Calculated properties

With r2SCAN, we obtain for a palladium-for-gold substitution in AuRh3Y2 (R-3m) (site fraction 1/4) a ΔE_sub of -0.20 eV.
Calculations on a copper-for-titanium substitution in L12 Rh3Ti (site fraction 1/8) with r2SCAN yield a unit-cell parameter a of 3.814 Å, a doped-site bond distance d_avg, averaged over the 12 nearest neighbours of 2.681 Å and a relative change in mean atomic volume of -0.495 %.
Calculations on neutral antisite gold on the rhodium sublattice in Bi4Au2Rh (C2/m) (28-atom supercell) with HSEsol yield a D(E) averaged from about 0.4 eV below to about 0.4 eV above EF of 0.396 states/eV per atom.
With optB88-vdW, we obtain for a fluorine-for-nitrogen substitution in cubic InN (site fraction 1/16) (remark: doubtful: it includes the strain energy of another functional's geometry) a ΔE_sub of -2.04 eV.
Calculations on SnTiS4 (Pnc2) with PBEsol yield a D(E) averaged from about 0.4 eV below to about 0.4 eV above EF of 0.235 states/eV per atom.
Calculations on Pt6MnMg5(001) surface (Immm) (6.2 Å thick layer) with HSE06 (remark: doubtful) yield a D(E) averaged from about 0.2 eV below to about 0.2 eV above EF of 0.361 states/eV per atom.
Calculations on NaP(001) surface (P212121) (10.0 Å thick layer) with LDA yield a valence band maximum below the vacuum level of 2.84 eV.
Calculations on YScAlN3 (Cm) with r2SCAN+D3(BJ) (remark: doubtful: it includes the strain energy of another functional's geometry) yield an energy of mixing ΔE_mix (reference states: Sc2AlN3 and Y2AlN3, both in space group C2/m) of 50.25 meV per atom.
With r2SCAN, we obtain for a neutral C interstitial in WP2 (C2/m) (36-atom cell, W-rich) an E_form of 3.48 eV.
With PBEsol, we obtain for In2V3HfC2(11-20) surface (P3m1) (6.1 Å thick layer) a vacuum work function of 3.78 eV.
Calculations on a neutral oxygen vacancy defect (site 1 of 4) in Ag3As2O8 (P-1) (26-atom supercell) with OFR2 yield a D(E) averaged from about 0.4 eV below to about 0.4 eV above EF of 0.339 states/eV per atom.
Calculations on a neutral molybdenum vacancy defect (next to 4 Mo and 4 Nb) in Mo3Nb2 (R-3m) (Nb-rich limit, 35-atom supercell) with PBEsol yield an E_form of 3.78 eV.
Calculations on AlZnAu2Mg(11-20) surface (P3m1) (8.9 Å thick layer) with MVS yield a vacuum work function of 4.29 eV.
Calculations on AlLaS3 (R-3c) with WC (remark: doubtful: the cell and its end members may not have kept one structure) yield an energy of mixing ΔE_mix (reference states: La2S3 and Al2S3, both in space group R-3c) of -23.43 meV per atom.
Calculations on AcNaPo2 (R-3m) with PBEsol yield a formation energy from the elements of -1.11 eV atom⁻¹.
Calculations on RhHfAs(10-10) surface (P-62m) (5.7 Å thick layer) with PBEsol yield a D(E) averaged from about 0.2 eV below to about 0.2 eV above EF of 0.763 states/eV per atom.
Calculations on the (010) surface of La2PdNiCu (P21/m) (6.2 Å film) with HSEsol yield a D(E) averaged from about 0.2 eV below to about 0.2 eV above EF of 0.483 states/eV per atom.
Calculations on a (0001) film of TaNb2Co9 (about 12 Å thick (on the ordered crystal's own axes)) with HSE06 yield a net magnetic moment μ of 0.71 Bohr magnetons per atom.
Calculations on a gold-for-zinc substitution (site 2 of 2) in Zn3MgTe4 (Amm2) (site fraction 1/12) with HSE06 yield a theoretical width of the largest electronic gap close to EF of 1.749 eV and a theoretical HOMO-LUMO gap of 0.000 eV. Experiment gives undoped Zn3MgTe4 (alloy, F-43m) a band gap of 2.4 eV (UV-vis-NIR transmittance).
Calculations on NiCoTaSi3(11-20) surface (R3m) (3.9 Å thick layer) with HSE12s yield a vacuum work function of 4.46 eV.
Calculations on an antimony-for-arsenic substitution (next to 4 Ga) in Ga5In3As8 (Fmm2) (site fraction 1/16) with SOGGA (remark: doubtful: it includes the strain energy of another functional's geometry) yield a ΔE_sub of 0.45 eV.
Calculations on a lithium-for-copper substitution (site 1 of 2) in Cu4Ag3 (R3) (dopant: Li, 25%) with HSE06 yield a D(E) averaged from about 0.4 eV below to about 0.4 eV above EF of 0.230 states/eV per atom.
Calculations on Ni3Mn (I4/mmm) with r2SCAN (remark: not the ground state) yield a D(E) averaged from about 0.2 eV below to about 0.2 eV above EF of 0.889 states/eV per atom, a mean magnitude of the group velocity on the Fermi surface of 2.543 10⁵ m/s, a spin polarisation in the vicinity of the Fermi level of -62.64 % and a maximum site-projected spin moment of 3.493 μB. In experiments on Ni3Mn (Pm-3m), the ordered moment is 3.18 μB (powder, for Mn, ordered, W = 0.905, neutron diffraction).
Calculations on In5Al3Pt6Si (R3) with MACE-MPA-0 (machine-learned potential) yield a formation energy from the elements of -0.57 eV atom⁻¹.
Calculations on LuYCl2F4 (I4/mmm) with r2SCAN yield a crystal density of 3.523 g/cc, a mean NN distance of 2.251 Å, a unit-cell parameter a of 6.072 Å, a unit cell dimension c of 10.50 Å, an average distance from F to its 2 nearest neighbors of 2.147 Å and an average distance from Cl to its 2 nearest neighbors of 2.625 Å.
Calculations on a molybdenum-for-tungsten substitution (3-fold site) in AlWNb2C2 (P3m1) (site fraction 1/8) with r2SCAN+rVV10 (remark: doubtful: the cells may differ in a second way, such as a distortion that only some of them made, so their differences needn't come from the stated change) yield a D(E) averaged from about 0.4 eV below to about 0.4 eV above EF of 0.386 states/eV per atom.
Calculations on the (100) surface of In5P4As (I-4) (14.0 Å film) with HLE16 yield an electron affinity (EA) of 4.23 eV.
With PBEsol, we obtain for a neutral nitrogen vacancy defect in SnHf3N2 (P63/mmc) (pure-element reservoirs, 36-atom supercell) an E_form of 3.51 eV.
With HSE06, we obtain for a neutral sulfur vacancy defect (site 1 of 2) in Sc4AsS3 (I4/mmm) (32-atom supercell) a D(E) averaged from about 0.4 eV below to about 0.4 eV above EF of 0.410 states/eV per atom.
Calculations on Rb2Cs2OAt2(100) surface (I4/mmm) (8.5 Å thick layer) with r2SCAN yield a valence band maximum below the vacuum level of 2.68 eV.
Calculations on the (010) surface of CsLiCdO2 (P-1) (5.6 Å film) with PBEsol yield a surface energy of 0.53 J/m².
With PBEsol, we obtain for an arsenic-for-sulfur substitution (site 1 of 3) in α′-Ga2S3 (Cc) (site fraction 1/24) a total magnetic moment per cell of 0.988 μB and a maximum site-projected spin moment of 0.194 μB.